First-principles data

a hybrid's calculation of manganese's light (HSE06 ΔSCF on r²SCAN+U's structure, scaled to measurement) gives SrZnCl4 (I41/a) a Mn²⁺ photoluminescence (PL) energy of 2.29 eV. a hybrid's calculation of manganese's light (HSE06 ΔSCF on r²SCAN+U's structure, scaled to measurement) predicts that Li2CaMgF6 (Iba2) has a Mn²⁺ photoluminescence (PL) energy of 2.32 eV.